DFT results

compound & symmetry & case & experiment & method & remark & result \\
\hline
Bi3InTe6 & R3m & - & - & PET-OMAD-S+D3(BJ) (machine-learned potential) & - & lowest ω$_{opt}$(Γ) (< 0 if imaginary) 25.78 cm-1 \\
orthorhombic Fe$_4$Co$_4$PtNi & Amm2 & at 15 GPa & - & DFT-LDA & - & calculated band gap 0.00 eV \\
BaZrO3 & R-3 & - & BaZrO3 (Pm-3m): volume = 14.73 Å³/atom (diffraction) & PET-OMat-S (machine-learned potential) & - & cell volume per atom 16.8 A^3/atom \\
tetragonal La$_5$Cd$_2$Sn & I4/mcm & under biaxial strain of -3.6% in the (001) plane, other dimensions fixed & - & r²SCAN & - & average nearest-neighbor distance 3.164 Å; minimum distance from La to its nearest neighbors 3.140 Å; longest center-to-vertex distance in the La coordination polyhedron 3.391 Å \\
trigonal TaW$_2$S$_4$Se$_2$ & P3m1 & - & - & DFT-LDA & - & near-Fermi-level density of states (DOS, window half-width ≈ 0.2 eV) 0.324 states/eV per atom \\
AuAgCl6 & P312 & +2.25% biaxial strain in the (0001) plane & - & rSCAN & - & calculated E$_g$^dir 0.647 eV \\
tetragonal Ti$_5$MoRu$_4$ & P4/mmm & [001], [110] shear strain component = +4.5% & - & HSE & - & near-Fermi-level density of states (DOS, window half-width ≈ 0.2 eV) 0.367 states/eV per atom; strain-induced change in total energy 6.715 meV per atom; shear stress 3.328 GPa \\
Lu2ScO2 & I4/mmm & - & - & HSE & - & lowest ω$_{opt}$(Γ) (< 0 if imaginary) 77.78 cm-1 \\
trigonal Fr$_4$K$_2$ICl$_5$ & P$\bar{3}$m1 & - & - & r²SCAN & - & electron effective mass 0.43 m_e \\
rhombohedral Li$_3$CuF$_6$ & R3 & - & - & HSE & doubtful: the cells may be in different spin or electronic states, so their differences needn't come from the stated change & calculated band gap 4.00 eV \\
monoclinic Cd$_2$Nb$_2$O$_7$ & C2/m & - & - & r²SCAN & - & formation enthalpy -2.37 eV/atom \\
rhombohedral ZrB$_2$C & R$\bar{3}$m & - & - & DFT-LDA & - & bulk modulus 227 GPa \\